Computed values

Task: estimate the PBE+D3(BJ) result for magnesium zinc chloride (MgZnCl₄) (C2/m, no. 12) (-1.6% (100) biaxial strain) (remark: doubtful).
Answer: directionally averaged hole effective mass (harmonic mean) 1.320 m_0

Task: estimate the MACE-MPA-0 (machine-learned potential) result for IrNi₃Ge₂Si₂ (Pm, no. 6) (remark: without LO-TO splitting).
Answer: highest-frequency Γ mode without LO–TO splitting 361 1/cm

Q: What does DFT (PBE) give for lithium cobalt chloride (Li₂CoCl₄) (Cmmm, no. 65)?
A: The magnetic moment is 0.43 μB per atom.
In experiments on it, the saturation moment per atom is 0.34 μB (powder, in a saturating field, 2.5 K, SQUID magnetisation at 70 kOe).

Q: What does GFN1-xTB (tight binding) give for Co3NiSi8 (R-3m) (at 10 GPa)?
A: The atomic volume is 13.1 Å^3/atom.